normal spinel ZnV2O4 by r2SCAN (remark: not the ground state) → electronic DOS in a window of about ±0.4 eV centered on the Fermi energy 0.510 states/eV per atom, spin polarization P close to the Fermi level 99.72 %, largest local magnetic moment (spin contribution) 1.641 μ_B [observed: ordered moment = 0.65 μB (for V, in the slightly tetragonal phase below 51 K, at 1.8 K, by neutron diffraction, on a powder)]
BaSr3O4 [Pm-3m], -2% biaxial strain in the (001) plane by HISS → softest optical mode frequency at q = 0 (negative if unstable) 64.37 cm⁻¹
Nb2Ni4Al3Ge3 [I4/mmm], at 20 GPa by MACE-MPA-0 (machine-learned potential) → mean atomic volume 12.5 Å^3/atom
WCoGe [P63mc] by PBEsol+DMFT → max. long-lived d moment (PM state) 0.135 μ_B, largest equal-time local magnetic moment of any d shell 1.391 μ_B, ratio of the quasiparticle effective mass to the band mass 1.157
LaIr [P63/mmc] by PBEsol → ρ(300 K) 17.1 μΩ·cm
Sr2ScSbO6 [I4/m], +1.6% biaxial strain in the (110) plane, other dimensions held by r2SCAN → εs 23.8 [observed: unstrained Sr2ScSbO6 (tetragonal): static permittivity = 12.5 (at 1 MHz)]
HfSSe [P21/m] by r2SCAN+rVV10 → mean atomic volume 24.0 Å^3/atom
Ca2InSn [P4/mmm] by HSE06 → mean atomic volume 27.9 Å^3/atom